HISS predicts that the (001) face of zirconium disulfide (ZrS2) [Fd-3m] (film thickness 5.1 Å) has a computed smallest valence-to-conduction band gap at the same k-point of 2.751 eV.
HSEsol predicts that the indium gallium aluminum selenide In2GaAlSe6 [C2/c] has a computed smallest valence-to-conduction band gap at the same k-point of 1.369 eV and a hole effective mass (harmonic mean over directions) of 1.797 m_e.
HSE06 hybrid DFT gives a (001) film of LiCaAs (about 8 Å thick) a computed smallest valence-to-conduction band gap at the same k-point of 1.206 eV.
HSE03 predicts that SrRhO6At [P312] has a computed smallest valence-to-conduction band gap at the same k-point of 1.942 eV.
sX-LDA predicts that BaSrBiAt [R3m] has a computed smallest valence-to-conduction band gap at the same k-point of 1.037 eV and a hole effective mass (harmonic mean over directions) of 0.391 m_e.
DFT-LDA gives the francium thorium iodide Fr2ThI6 [P-3m1] a computed smallest valence-to-conduction band gap at the same k-point of 3.125 eV.
Experiment gives Ag2HgI4 (I-4) a band gap of 2.45 eV (nanostructure, diffuse reflectance). DFT (PBEsol) gives the (101) face of silver tetraiodomercurate (Ag2HgI4) [I-42m] (film thickness 22.6 Å) a computed smallest valence-to-conduction band gap at the same k-point of 1.301 eV.
DFT (PBEsol) gives a (100) slab of calcium aluminum telluride CaAl2Te4 (about 12 Å thick, orientation given in the ordered crystal's axes, with selenium in place of the outermost tellurium) a computed smallest valence-to-conduction band gap at the same k-point of 1.875 eV.